DFT results

GaInPAs (#160); PBE; calculated E_g 0.15 eV
GePbO2 (#99); rev-vdW-DF2; directionally averaged hole effective mass (harmonic mean) 1.103 m_e
NiPdPt2Si4 (#6), +2% biaxial strain in the (001) plane; PBEsol; density of states N(E) averaged over approximately E_F ± 0.2 eV 0.244 states/eV per atom; E_strained − E_unstrained 9.250 meV per atom; average in-plane stress (tensile positive) 5.206 GPa
ZnGeN2 (P-6m2), at 0.5 GPa; PW91; calculated E_g 0.00 eV; vs measured: ZnGeN2 (orthorhombic, Pna21) at ambient pressure: band gap = 3.3 eV
VPtS2Se2 (C2/m), +2% uniaxial strain along [001]; r²SCAN+rVV10; calculated E_g 0.00 eV
molybdomenite (lead(II) selenite), +0.8% biaxial strain in the (001) plane; rVV10; mean atomic volume 16.5 Å^3/atom; vs measured: unstrained PbSeO3 (P21/m): volume = 16.00 Å³/atom (diffraction)
Cu3Fe (#123), +2.4% biaxial strain in the (001) plane; PBEsol; density of states N(E) averaged over approximately E_F ± 0.4 eV 1.073 states/eV per atom; largest local spin magnetic moment μ_spin 2.708 Bohr magnetons; E_strained − E_unstrained 6.481 meV per atom; average in-plane stress (tensile positive) 3.159 GPa
Al2GaInN4 (#111), +1.5% biaxial strain in the (100) plane; HSE06@PBE; calculated direct gap E_g,dir 3.091 eV
ordered W0.5Mo0.5Se2, sheet; HSE06@PBE; calculated direct gap E_g,dir 2.002 eV
GaIn2YN4 (#25); r2SCAN (remark: doubtful: it includes the strain energy of another functional's geometry); heat of formation -0.40 eV per atom
SnAl2O5 (#63); rigid-ion Morse (force field); isotropic shear modulus μ (Hill approximation) 84.73 GPa; Hill Young's modulus E_H 221.3 GPa; Poisson's ratio (Hill) 0.306; polycrystalline longitudinal elastic wave velocity v_l 7.895 km/s; S-wave velocity of the polycrystalline material 4.176 km/s; Debye temperature derived from elastic moduli 628.8 K
SnCdO2 (#36); rVV10; K_0 68 GPa
VHfBa2S6 (#164); PBE; calculated E_g 0.00 eV
germanium(II) selenide, sheet; r2SCAN (remark: doubtful); ionization potential (IP) 5.95 eV
BiCuK2Br6 (#225); r²SCAN+D3(BJ); directionally averaged hole effective mass (harmonic mean) 0.427 m_e
Tl2ClI (Amm2); LDA; heat of formation -0.94 eV per atom
monoclinic hafnium(IV) oxide (#14), -1% biaxial strain in the (100) plane; PBE; maximum first-shell bond length around hafnium 2.250 Å; out-of-plane strain ε_⊥ for the (100) orientation 0.740 %
TiSiC2 (#156), -1% uniaxial strain along [0001]; MACE-MPA-0 (machine-learned potential); E_strained − E_unstrained 0.886 meV per atom; applied uniaxial stress (σ > 0 for tension) -2.356 GPa
VNbO4 (#65), +2.25% uniaxial strain along [001]; WC; density of states N(E) averaged over approximately E_F ± 0.2 eV 0.662 states/eV per atom; spin polarization near E_F 92.82 %; largest local spin magnetic moment μ_spin 1.392 Bohr magnetons
PtIr3SiGe3 (Pm); PBEsol; calculated E_g 0.00 eV
O3Br, sheet; vdW-DF-C09; calculated direct gap E_g,dir 0.893 eV
M'-type yttrium orthotantalate; PBE0@PBE; calculated direct gap E_g,dir 7.090 eV; vs measured: YTaO4 (C2/c): band gap = 5.0 eV (transmittance)
Sn3Ge3Si4 (Imm2), +1.5% biaxial strain in the (001) plane; PBEsol; calculated E_g 0.00 eV
Zn2HgCdTe4 (#160); vdW-DF-C09; directionally averaged hole effective mass (harmonic mean) 0.112 m_e
Sb2Ge2S5, sheet; vdW-DF; electron affinity 4.94 eV
ordered Hf0.5Ti0.5Se2 (#164); rev-vdW-DF2; mean atomic volume 23.1 Å^3/atom
ordered Sb2Se0.5Te2.5 (#12), -0.5% uniaxial strain along [100]; PW91; E_strained − E_unstrained 0.075 meV per atom; applied uniaxial stress (σ > 0 for tension) -0.091 GPa
NaLiTaVO6 (R3), -1.2% biaxial strain in the (11-20) plane; PET-OMAD-S+D3(BJ) (machine-learned potential); E_strained − E_unstrained 2.170 meV per atom; average in-plane stress (tensile positive) -2.866 GPa
Cu2ZnHfSe4 (I-4), +2% uniaxial strain along [001]; WC; calculated direct gap E_g,dir 1.227 eV
Y2Sc5N7 (#12); PET-OMAD-S (machine-learned potential); heat of formation -1.99 eV per atom
Sc2YN3 (#12); MACE-MPA-0+D3(BJ) (machine-learned potential); K_0 184 GPa
Ba3Hf2SnO9 (P-3m1); MACE-MPA-0 (machine-learned potential) (remark: without LO-TO splitting); highest Γ-point phonon frequency 729 1/cm